Computed values

## Cd2SnGeS6 [R3]
rev-vdW-DF2 results
volume: 21.4 Å³ per atom

## ordered HgSe0.75Te0.25 [R3m]
DFT-PBEsol results
volume: 30.4 Å³ per atom

## I2Br [C2], uniaxial strain ∥ [100]: -1%
HSE06+D3 results
remark: doubtful: it relaxed to a cell whose proportions differ from the given one's by over 8%
volume: 45.3 Å³ per atom

## KAuBa2Sb2 [P-6m2]
DFT (r2SCAN) results
volume: 36.0 Å³ per atom

## WMn2Ni [P4/mmm]
r2SCAN-L results
volume: 12.2 Å³ per atom

## MgSc2HfO6 [P-6m2]
vdW-DF3-opt1 results
volume: 12.0 Å³ per atom

## Mg3Al2S6 [R3]
PET-OMAD-S (machine-learned potential) results
volume: 22.7 Å³ per atom

## NiSiP2 [P-4m2], +0.5% equibiaxial strain in (001)
DFT-PBEsol results
volume: 16.6 Å³ per atom

## Hf2PdAs4 [P-4m2]
DFT (r2SCAN) results
volume: 18.6 Å³ per atom

## ZrNbSe4 [P2/m], uniaxial strain ∥ [001]: -3%
r2SCAN+rVV10 results
volume: 23.2 Å³ per atom

## tetragonal LaVO4, +2.25% equibiaxial strain in (001)
CHGNet 0.3.0 (machine-learned potential) results
volume: 16.0 Å³ per atom
lab value: unstrained LaVO4 (P21/c): volume = 13.90 Å³/atom (293 K, diffraction)

## ordered Al0.25In0.75Br3 [C2], +2.4% equibiaxial strain in (100)
rev-vdW-DF2 results
volume: 31.5 Å³ per atom

## PbGe3 [P-4m2], -0.5% biaxial strain in the (110) plane
DFT-PBEsol results
volume: 26.8 Å³ per atom

## Cd2SnS3 [Immm]
AM05 results
volume: 21.3 Å³ per atom

## Al6N3P2As [Pmm2], at 8 GPa
DFT-PBEsol results
volume: 11.8 Å³ per atom

## Ba2FeBiO6 [Fm-3m]
MACE-MPA-0 (machine-learned potential) results
remark: not the ground state
volume: 14.8 Å³ per atom

## Rh3CuZn4 [Cmcm]
PET-OMat-S (machine-learned potential) results
volume: 13.6 Å³ per atom

## La8Cu2Ag [C2/m], -0.8% biaxial strain in the (010) plane
DFT (r2SCAN) results
volume: 30.4 Å³ per atom

## 21H-SiC, -1.5% equibiaxial strain in (0001)
PET-OMAD-S (machine-learned potential) results
volume: 10.1 Å³ per atom
lab value: unstrained SiC (R3m): volume = 10.36 Å³/atom (diffraction)

## Sr2InAg4Ga3 [P-4m2]
optB86b-vdW results
volume: 22.5 Å³ per atom

## C4N5Se3 [P-1], -1% biaxial strain in the (001) plane
r2SCAN+rVV10 results
volume: 14.2 Å³ per atom

## 1T'-TaTe2 [C2/m], pressure: 3 GPa
BEEF-vdW results
volume: 25.9 Å³ per atom
lab value: TaTe2 (C2/m) at ambient pressure: volume = 26.32 Å³/atom (diffraction)

## Ta2W3 [R-3m]
DFT (r2SCAN) results
volume: 16.6 Å³ per atom

## Ge2Si5C [P3m1], at 3 GPa
DFT-PBEsol results
volume: 17.5 Å³ per atom

## BaIrPb [P4/nmm]
PET-MAD-S 1.6 (machine-learned potential) results
volume: 30.0 Å³ per atom

## Hf8NiCo3 [P4/mmm], +0.75% biaxial strain in the (001) plane
DFT-PBEsol results
volume: 17.1 Å³ per atom

## ZrPdSi [Pnma]
PET-OMat-S (machine-learned potential) results
volume: 16.6 Å³ per atom

## C23H11F5O2S2 [P-1], pressure: 1 GPa
rVV10 results
volume: 9.9 Å³ per atom
lab value: C23H11F5O2S2 (P-1) at ambient pressure: volume = 11.21 Å³/atom (293 K, diffraction)

## La4Ti3O12 [R-3]
hybrid DFT (HSE06) results
volume: 12.2 Å³ per atom
lab value: volume = 12.33 Å³/atom (diffraction)

## MoPtSe2Te2 [P-3m1]
DFT (LDA) results
remark: doubtful: it relaxed to a cell whose proportions differ from the given one's by over 8%
volume: 21.5 Å³ per atom

## CaCoZn3 [Pm-3m]
SevenNet-l3i5 (machine-learned potential) results
volume: 19.3 Å³ per atom

## ordered Ge0.375Sn0.375Si0.25 [Cm], +1% equibiaxial strain in (001)
GFN1-xTB (tight binding) results
volume: 26.6 Å³ per atom